First-principles data

La₂Ni₂SnSiAs₂ (No. 99), ε_biax = +1% in the (001) plane by LDA → density of states within about 0.2 eV of the Fermi energy 0.625 states/eV per atom
stannite Cu₂ZnGeS₄ (No. 121) by HSE → calculated lowest direct bandgap 1.767 eV, median ħω of optical transitions 6.861 eV; vs experiment: band gap = 2.25 eV (stannite, 300 K, direct)
C₂Cl₄N₃P (No. 63), ε_biax = -0.5% in the (001) plane by rVV10 → volume per atom 18.8 Å^3/atom
ScAg₃As₂O₈ (No. 12), (100)-plane biaxial strain: +2.4%, cell clamped out of plane by GGA-PBEsol → ΔE vs. the undeformed cell 8.285 meV atom⁻¹, average of the two in-plane principal stresses (tension taken as positive) 4.314 GPa
CdBr₂, isolated sheet by HSE → calculated energy band gap 4.29 eV
LaAlRu₂O₆ (No. 146) by SevenNet-0 (machine-learned potential) → E_form -1.95 eV atom⁻¹
Ca₂TiGeO₆ (No. 87) by rigid-ion Morse (force field) → volume per atom 10.9 Å^3/atom
zinc-blende SiGe, uniaxial strain ε = -1% along [001] by rSCAN → CBM effective mass 0.27 m_e
HoBi₂O₄Cl (No. 123) by SCAN+rVV10 → E_form -2.24 eV atom⁻¹
MgIn₂GeN₄ (No. 121) by PET-OMat-S (machine-learned potential) → lowest ω_opt(Γ) (< 0 if imaginary) 133.1 cm^-1
MgZn₃Se₄ (No. 215) by HSE → CBM effective mass 0.15 m_e
TiVIr₆ (No. 187) by rev-vdW-DF2 (remark: doubtful: it includes the strain energy of another functional's geometry) → E_form -0.59 eV atom⁻¹
SiBi4Te7 (P-3m1), at 8 GPa by BEEF-vdW → calculated lowest direct bandgap 0.243 eV
Fe₆PtPd (No. 225) by WC → E_form 0.02 eV atom⁻¹
CaMg2S3 (C2/m) by WC (remark: doubtful: it includes the strain energy of another functional's geometry) → E_form -1.73 eV atom⁻¹
BaO₄ (No. 10) by RPA@r²SCAN → E_form -1.01 eV atom⁻¹
Y₄PdGa₃ (No. 44) by LDA (remark: doubtful: it includes the strain energy of another functional's geometry) → E_form -0.72 eV atom⁻¹
CaIn₂Te₄ (No. 97), ε_biax = -1.5% in the (001) plane by HSEsol → calculated energy band gap 1.35 eV
MnCo₂Ga₃ (No. 123), under 4 GPa by BEEF-vdW → net magnetization 0.39 Bohr magnetons per atom
Mg₄LaIn₃ (No. 123) by GGA-PBEsol → lowest ω_opt(Γ) (< 0 if imaginary) 50.39 cm^-1
In₂AlF₆ (No. 12) by GGA-PBEsol → a-axis length 7.855 angstrom, unit cell dimension b 7.218 angstrom, c 4.800 angstrom, crystal density 4.918 g/cm^3, avg. NN distance rNN 1.882 angstrom, conventional unit cell angle β 113.1 degrees
BaSrGa₄O₈ (No. 1) by MACE-MPA-0 (machine-learned potential) → bulk modulus 59 GPa
Co₃AgCu₄ (No. 8) by GGA-PBEsol → volume per atom 11.8 Å^3/atom
Ba₂TiSnO₆ (No. 123), sheared by +3.6% between the [001] and [110] axes by HSE (remark: doubtful) → hole eff. mass (directional harmonic avg.) 1.113 m_e
TiVO₄ (No. 47) by GGA-PBEsol → crystal density 4.500 g/cm^3, avg. NN distance rNN 1.915 angstrom, a-axis length 5.766 angstrom, unit cell dimension b 6.455 angstrom, c 6.457 angstrom
Sc2AuGe3 (P3m1) by GGA-PBEsol → crystal density 7.827 g/cm^3, avg. NN distance rNN 2.692 angstrom, a-axis length 4.442 angstrom, c 6.267 angstrom, average Ge-site bond length (first coordination sphere) 2.848 angstrom
Si₂H₇NS (No. 9) by HSE → calculated energy band gap 3.97 eV
Na₂LaReN₄ (No. 82) by PET-OMat-S (machine-learned potential) (remark: without LO-TO splitting) → ω_max(Γ) 920 cm^-1
NbRu₂Mg (No. 225) by RPA@r²SCAN (remark: doubtful: it includes the strain energy of another functional's geometry) → E_form -0.25 eV atom⁻¹
Y₂RuZnC (No. 123) by r²SCAN → volume per atom 19.0 Å^3/atom
antiperovskite Ba₃SnO (No. 221) by PBEsol+D3(BJ) → volume per atom 30.4 Å^3/atom; vs experiment: volume = 32.34 Å³/atom (diffraction)
ZrMoN₂ (No. 123) by MACE-MPA-0 (machine-learned potential) (remark: without LO-TO splitting) → ω_max(Γ) 419 cm^-1